Simulation summary

DD-r2SCANH with spin-orbit coupling gives CdAs2O6 (space group P-31m) a calculated VBM–CBM gap of 5.41 eV.

hybrid DFT (HSE06) predicts that Ag2CuAsS4 (space group #82) has a calculated VBM–CBM gap of 1.35 eV.

hybrid DFT (HSE06) predicts that Sn4Se3S (space group Pm) has a calculated VBM–CBM gap of 1.00 eV. When Sn4Se3S (alloy, Pnma) is measured, the band gap is 0.99 eV (77 K).

TASK gives Cd3BeSe4 (space group #121) a calculated VBM–CBM gap of 2.51 eV.

DFT (r2SCAN) predicts that Ti4AlC2 (space group Cmcm) has a calculated VBM–CBM gap of 0.00 eV.

DD-RSH-CAM with spin-orbit coupling predicts that CuCd2InS4 (space group #121) has a calculated VBM–CBM gap of 2.06 eV.

hybrid DFT (HSE06) gives alpha-Y2TiO5 a calculated VBM–CBM gap of 5.20 eV.

hybrid DFT (HSE06) gives MgAl10O16 (space group R3m) a calculated VBM–CBM gap of 6.59 eV.

hybrid DFT (HSE06) gives NaPt2Se3 (space group P63mc) a calculated VBM–CBM gap of 1.68 eV.

hybrid DFT (HSE06) gives MgHg2Se2S (space group #36) a calculated VBM–CBM gap of 1.25 eV.

HSE06+D3 predicts that Tl4As2S5 (space group #8) has a calculated VBM–CBM gap of 1.41 eV.

hybrid DFT (HSE06) gives ZnBeGe2N4 (space group #82) a calculated VBM–CBM gap of 3.86 eV.

hybrid DFT (HSE06) gives KYGe2O6 (space group #15) a calculated VBM–CBM gap of 5.49 eV.

r2SCAN+rVV10 gives diindium tritelluride (In2Te3) (space group #44) a calculated VBM–CBM gap of 0.56 eV. Measurements on In2Te3 (ZnS type, F-43m) find a band gap of 1.02 eV (298 K).

hybrid DFT (HSE06) predicts that Tl2Ca3I8 (space group R-3m) has a calculated VBM–CBM gap of 4.37 eV.

DFT (r2SCAN) predicts that BiMg2O4 (space group #227) has a calculated VBM–CBM gap of 0.00 eV.